Calculations on cubic Laves phase Cr2Nb (+1% biaxial strain in the (001) plane) with HSE06 yield a calculated band gap of 0.0 eV. Calculations on WMoSn (space group I4/mmm) (+0.5% biaxial strain in the (001) plane) with revTPSS yield a calculated band gap of 0.0 eV. Calculations on Al3CoNi2 (space group P4/mmm, no. 123) with r²SCAN yield a calculated band gap of 0.0 eV. With r²SCAN, we obtain for As2Ba2OSr2 (space group I4/mmm, no. 139) a calculated band gap of 0.9 eV. Calculations on AlAsS4 (space group I-4, no. 82) with r²SCAN yield a calculated band gap of 2.0 eV. With rev-vdW-DF2, we obtain for GeOSr3 (space group Pm-3m, no. 221) (on the lattice of Ca3GeO) a calculated band gap of 0.0 eV. Measurements on SrS (Fm-3m) find a band gap of 4.1 eV. With HSE06, we obtain for SrS (space group P63/mmc) a calculated band gap of 3.7 eV. With WC, we obtain for HfN4Nb2Ta (space group P3m1, no. 156) a calculated band gap of 0.0 eV.